Calculations on Mg2Sb in I4/mmm with PET-OMAD-S (machine-learned potential) yield an incompressibility of 46 GPa.
With HSE06@PBE, we obtain for K3Cl2Br in P-6m2 (on the lattice of Rb3Cl2Br) a calculated band gap of 5.10 eV.
With MACE-MPA-0+D3(BJ) (machine-learned potential), we obtain for a nanosheet of BiSbTe3 (in-plane ε_xx = ε_yy = -0.5%) (remark: without LO-TO splitting) a highest phonon wavenumber at q = 0 (without LO–TO splitting) of 183 cm-1.
With PET-OMat-S (machine-learned potential), we obtain for tetragonal SiS2 in I-42d (-1.5% biaxial strain in the (001) plane) (remark: without LO-TO splitting) a highest phonon wavenumber at q = 0 (without LO–TO splitting) of 528 cm-1. Experiment gives unstrained SiS2 (bulk chain structure of edge-sharing tetrahedra, Ibam) a highest zone-centre phonon of 630 cm⁻¹ (Raman).
Calculations on Mo3TaS6Se2 in P3m1 with GFN1-xTB (tight binding) yield a density of electronic states g(E) within roughly 0.4 eV on either side of the Fermi level of 0.238 states/eV per atom.
Calculations on La2CoO4 in I4/mmm (+2% biaxial strain in the (001) plane, other dimensions held) with PBEsol yield a mean NN distance of 2.138 Å, a distance from cobalt to the closest atom in its first coordination shell of 1.921 Å and a largest Co–ligand distance in the first coordination shell of 1.921 Å.
Calculations on TiMg in R-3m with PBE yield a ⟨v_F⟩ of 2.584 10⁵ m/s.
Calculations on ZrMo3S8 in Pmm2 (+2.4% biaxial strain in the (010) plane) with PBE+D3(BJ) yield a length of lattice vector a of 3.305 Å, a lattice constant b of 11.85 Å, a unit-cell edge length c of 5.769 Å, a D_calc of 4.673 g cm⁻³, a mean NN distance of 2.439 Å and a distance from zirconium to the closest atom in its first coordination shell of 2.508 Å.
With HSE06@PBE, we obtain for ordered Mg0.5Cd0.5Te in R3m ((0001) in-plane biaxial strain of -2%) a calculated band gap of 2.13 eV.
With LDA, we obtain for MgPbSSe in R3m a volume per atom of 22.7 Å³ per atom.
Calculations on gallium antimonide in Cmcm (at 2 GPa) with PET-OMAD-S (machine-learned potential) yield an enthalpy relative to the R-3m phase of -121.8 meV per atom.
Calculations on a nanosheet of MoSeTe (in-plane ε_xx = ε_yy = +3.6%) with r2SCAN yield an ionization potential of 5.34 eV.
Calculations on ZnCo2Ge in Fm-3m with r2SCAN yield a ΔE_f of -0.03 eV/atom.
Calculations on stishovite (silica) in P42/mnm with HSE06 yield a calculated band gap of 7.69 eV. Experimentally, SiO2 (P42/mnm) has an optical gap of 8.75 eV (single crystal, 290 K, optical absorption threshold).
Calculations on ScAlO3 perovskite in Pnma (+3% uniaxial strain along [001]) with PBEsol yield a volume per atom of 9.4 Å³ per atom. In experiments on unstrained ScAlO3 (Pnma), the volume is 9.30 Å³/atom (283 K, diffraction).
Calculations on PbZn5S6 in P3m1 with PBE0 yield a calculated band gap of 2.16 eV.
With LDA, we obtain for ordered MoS1.5Se0.5 in C2/m a hole conductivity effective mass (directional harmonic mean) of 0.766 mₑ.
With PW91, we obtain for ordered TiGe0.5Si1.5 in P2/c a density of electronic states g(E) within roughly 0.4 eV on either side of the Fermi level of 0.371 states/eV per atom.
Calculations on a sheet of WS2 (+2% biaxial strain in its plane) with PET-OMat-S+D3(BJ) (machine-learned potential) yield a lowest ω_opt(Γ) (< 0 if imaginary) of 286.0 cm-1.
Calculations on ordered Mg0.25Zn0.75O in Amm2 with rigid-ion Morse (force field) yield a volume per atom of 12.3 Å³ per atom.
With PBEsol, we obtain for stannite copper manganese tin selenide a volume per atom of 22.9 Å³ per atom.
With r2SCAN, we obtain for tetragonal CsAuI3 in I4/mmm a D_calc of 5.508 g cm⁻³, a mean NN distance of 2.965 Å, a length of lattice vector a of 8.362 Å, a unit-cell edge length c of 12.26 Å and an average distance from the I site to its first coordination shell of 2.657 Å. In experiments on it, a = 8.285, c = 12.085 Å (tetragonal distorted perovskite, single crystal, 298 K, single-crystal X-ray diffraction).
With PBEsol, we obtain for a nanosheet of BiSbSeTe2 (in-plane ε_xx = ε_yy = +1%) a lowest ω_opt(Γ) (< 0 if imaginary) of 43.01 cm-1.
With r2SCAN+rVV10, we obtain for Mo4S3Te5 in Cm a length of lattice vector a of 27.96 Å, a lattice constant b of 3.396 Å, a unit-cell edge length c of 5.873 Å, a D_calc of 6.809 g cm⁻³, a mean NN distance of 2.591 Å and an angle β between the conventional lattice vectors a and c of 102.1 °.
With vdW-DF, we obtain for iron(II) iodide in P-3m1 a ΔE_f of -0.52 eV/atom. Experiment gives FeI2 (P-3m1) a formation enthalpy of -24.2 kcal/mol, or -0.35 eV/atom (298 K).
With LDA, we obtain for BaHg2CTe in P3m1 a ΔE_f of 0.19 eV/atom.
With PBE, we obtain for NaNiVO4 in Cmcm a ΔE_f of -1.94 eV/atom.
With PBEsol, we obtain for HfZr2TiO8 in C222 (-0.8% [001] uniaxial strain) a volume per atom of 13.4 Å³ per atom.
With PW91, we obtain for silver bismuth selenide in P4/mmm a volume per atom of 25.3 Å³ per atom. Experimentally, AgBiSe2 (R-3m) has a volume of 24.77 Å³/atom (diffraction).
Calculations on ZnCdHg2S2Te2 in P3m1 (-2% biaxial strain in the (0001) plane) with LDA yield a strain energy of 6.917 meV per atom and an average of the two in-plane principal stresses (tension taken as positive) of -1.986 GPa.
Calculations on HfWC in P3m1 with WC yield a volume per atom of 13.9 Å³ per atom.
With PET-OMat-S (machine-learned potential), we obtain for wurtzite nickel(II) oxide (fixed ZnO cell) (remark: without LO-TO splitting) a highest phonon wavenumber at q = 0 (without LO–TO splitting) of 428 cm-1. In the lab, unstrained NiO (R-3m) shows a highest zone-centre phonon of 398.6 cm⁻¹ (295 K, infrared reflectivity).